r2SCAN predicts that the strontium lanthanum tin oxide SrLa2SnO6 (R3, No. 146) ((0001) in-plane biaxial strain of -1%) has a conduction-band effective mass of 0.56 m0. r2SCAN predicts that the titanium nickel platinum phosphide Ti3Ni3PtP4 (Cm, No. 8) has a conduction-band effective mass of 1.69 m0. PBEsol predicts that Ga2InP2As (Pmm2) has a conduction-band effective mass of 0.06 m0. LDA (VWN) predicts that the rubidium calcium magnesium antimonide Rb2CaMgSb2 (P-4m2, No. 115) (with the lattice vectors of Rb2CaMgBi2) has a conduction-band effective mass of 0.13 m0. PBEsol gives Ga2Al2NP3 (Cm, No. 8) (remark: doubtful: the gap is so narrow that the bands may be inverted) a conduction-band effective mass of 0.33 m0. WC predicts that lead hafnate (Amm2, No. 38) has a conduction-band effective mass of 0.32 m0. r2SCAN predicts that Cs5AuO2Se (P4/mmm) has a conduction-band effective mass of 1.01 m0. HSE06 predicts that a sheet of Ge2SeTe (-1.5% uniaxial strain along a shortest lattice vector) has a conduction-band effective mass of 0.13 m0. PBEsol predicts that platinum monosulfide (P4_2/m, No. 84) (+2.25% shear deformation between [100] and [001]) (remark: doubtful: the gap is so narrow that the bands may be inverted) has a conduction-band effective mass of 0.79 m0. PBEsol+D3 predicts that C18H12N4 (P-1, No. 2) (under 1 GPa pressure) has a conduction-band effective mass of 0.99 m0. PBEsol gives LaBi2O4Cl (P4/mmm, No. 123) ((001) in-plane biaxial strain of +1%, no out-of-plane cell relaxation) a conduction-band effective mass of 0.27 m0. r2SCAN+D3(BJ) predicts that TiSn2S4Se2 (P-3m1, No. 164) (remark: doubtful) has a conduction-band effective mass of 0.52 m0. rVV10 predicts that InAl3STe5 (Cm, No. 8) (under 3 GPa pressure) (remark: doubtful) has a conduction-band effective mass of 0.23 m0. HSE06+D3 predicts that C2H6N10O2 (P-1, No. 2) (under 4.5 GPa pressure) (remark: doubtful: two programs disagree under rVV10) has a conduction-band effective mass of 2.44 m0. SOGGA11 gives wurtzite ZnSe (P63mc) (-1.5% uniaxial strain along [11-20]) a conduction-band effective mass of 0.14 m0. Experiment gives unstrained ZnSe (F-43m) an electron mass of 0.17 m_e. r2SCAN gives the magnesium mercury zinc selenide Mg2Hg2ZnSe5 (Imm2, No. 44) a conduction-band effective mass of 0.11 m0. rVV10 predicts that xenon tetrafluoride (I4/m, No. 87) (under 4 GPa pressure) has a conduction-band effective mass of 1.74 m0. r2SCAN gives the gallium aluminum nitride GaAlN2 (Cm, No. 8) ((100) in-plane biaxial strain of +1.5%, no out-of-plane cell relaxation) a conduction-band effective mass of 0.24 m0. PBEsol predicts that CaZnOTe (P6_3mc, No. 186) has a conduction-band effective mass of 0.23 m0. SCAN predicts that the magnesium cadmium tin sulfide Mg4CdSnS6 (P2/m, No. 10) (with the lattice vectors of Mg4CdZnS6) has a conduction-band effective mass of 0.33 m0. r2SCAN predicts that the tin bismuth sulfide SnBi4S7 (Cm, No. 8) has a conduction-band effective mass of 0.28 m0. PBEsol gives Al3Ga3S6TeSe2 (Cm, No. 8) ((001) in-plane biaxial strain of +3%) a conduction-band effective mass of 0.22 m0. r2SCAN predicts that strontia (P6_3/mmc, No. 194) ((11-20) in-plane biaxial strain of +1%) (remark: doubtful) has a conduction-band effective mass of 0.72 m0. When unstrained SrO (Fm-3m) is measured, the electron mass is 0.77 m_e (polaron, Hall mobility). r2SCAN predicts that magnesium orthotitanate (Imma, No. 74) ((010) in-plane biaxial strain of -0.8%) has a conduction-band effective mass of 1.70 m0. LDA predicts that the barium calcium telluride Ba3CaTe4 (P4/mmm, No. 123) (remark: doubtful) has a conduction-band effective mass of 0.30 m0. r2SCAN gives Zn4SSe3 (Pmm2, No. 25) a conduction-band effective mass of 0.14 m0. r2SCAN+D3(BJ) predicts that C10H10Br4N2Pt (C2/m, No. 12) (+3% shear deformation between [001] and [010]) has a conduction-band effective mass of 3.00 m0. HSE06 gives the lead strontium calcium telluride Pb2SrCaTe4 (P2/m, No. 10) a conduction-band effective mass of 0.21 m0. PBEsol predicts that La3YLu2O9 (P3m1) (-3% biaxial strain in the (10-10) plane) has a conduction-band effective mass of 1.64 m0. r2SCAN gives the rubidium lithium zinc telluride RbLiZnTe2 (I-4m2, No. 119) (with the lattice vectors of KLiZnTe2) a conduction-band effective mass of 0.20 m0. HSE06+D3 gives TiBr2I2 (Cmmm, No. 65) (remark: doubtful) a conduction-band effective mass of 0.67 m0. optPBE-vdW gives the lithium calcium silver chloride LiCa2AgCl6 (R3, No. 146) ((0001) in-plane biaxial strain of +1%) a conduction-band effective mass of 0.55 m0.